Computed values

We ran EAM (force field) on intermetallic CuNi (#51) and found that its mean atomic volume is 12 Å³/atom.
When Co₂C (dicobalt carbide) (#60) is calculated with HSE, the mean atomic volume is 9 Å³/atom. As measured, Co2C (Pnnm) has a volume of 9.38 Å³/atom (diffraction).
When Ta2Hf3CrN6 (C2/m) is calculated with GGA-PBEsol, the mean atomic volume is 11 Å³/atom.
We ran rev-vdW-DF2 on Mg₂Al₂Se₅ (magnesium aluminum selenide) (#164) (at 1 GPa) and found that its mean atomic volume is 23 Å³/atom.
When C₁₈H₁₂CuS₁₂ (#2) (-0.75% biaxial strain in the (010) plane) is calculated with r2SCAN+D3(BJ), the mean atomic volume is 12 Å³/atom. Experimentally, unstrained C18H12CuS12 (P-1) has a volume of 12.90 Å³/atom (293 K, diffraction).
When 27H-carborundum (+1% uniaxial strain along [11-20]) is calculated with EDIP (force field), the mean atomic volume is 10 Å³/atom. Experiment gives unstrained SiC (R3m) a volume of 10.33 Å³/atom (diffraction).
When TaAu2 (Immm) is calculated with PET-OMat-S (machine-learned potential), the mean atomic volume is 17 Å³/atom.
We ran GGA-PBEsol on intermetallic Zr₅Ni₄Al (#83) (+1.6% uniaxial strain along [110]) and found that its mean atomic volume is 17 Å³/atom.